Computed values

r2SCANh predicts that CaCu2O3 (space group C2/c) has a calculated lowest direct bandgap of 2.51 eV, a volumetric mass density of 5.19 g/cm^3 and a ΔE vs. competing phases of 40 meV atom⁻¹.
r2SCAN predicts that Ag2GaAlO4 (space group Pbcn) has a calculated lowest direct bandgap of 1.56 eV.
r2SCAN gives Ag3Sn2Ge3P6 (space group I-43m) a calculated lowest direct bandgap of 0.36 eV.
HSE06 gives chalcopyrite BeGeAs2 a calculated lowest direct bandgap of 1.69 eV.
r2SCAN+U predicts that beta-CrPO4 (space group Cmcm) has a calculated lowest direct bandgap of 2.86 eV.
r2SCAN+rVV10 predicts that InTaS4 (space group P2/c) has a calculated lowest direct bandgap of 0.86 eV.
r2SCAN+rVV10 predicts that Hf2MoO7 (space group P-1) has a calculated lowest direct bandgap of 2.50 eV.
r2SCAN+U predicts that ferrous molybdate (FeMoO4) (space group P-42_1m) has a calculated lowest direct bandgap of 1.40 eV.
r2SCAN+rVV10 predicts that LaSmSiO5 (space group P21/c) (remark: 4f levels left out) has a calculated lowest direct bandgap of 5.32 eV.
HSE06 gives α-silver gallate a calculated lowest direct bandgap of 3.47 eV and a bandgap calculated with spin–orbit coupling (SOC) of 2.04 eV. In the lab, AgGaO2 (R-3m) shows an optical gap of 2.4 eV (powder, optical onset). In the lab, AgGaO2 (β, cristobalite structure, Pna21) shows a band gap of 2.18 eV.
r2SCAN+U predicts that CsCoO2 (space group C2/c) has a calculated lowest direct bandgap of 1.39 eV.
HSE06 gives Mg3Te2Se (space group Cc) a calculated lowest direct bandgap of 3.20 eV.
r2SCAN predicts that Ca3RuO5 (space group Pmma) has a calculated lowest direct bandgap of 0.96 eV.
r2SCAN+U gives V2SF4 (space group P4/nmm) a calculated lowest direct bandgap of 1.13 eV.
HSE06 gives CaTc(BO3)2 (space group R-3) a calculated lowest direct bandgap of 3.61 eV.
HSE06 predicts that Bi4IrO9 (space group P1) has a calculated lowest direct bandgap of 0.99 eV.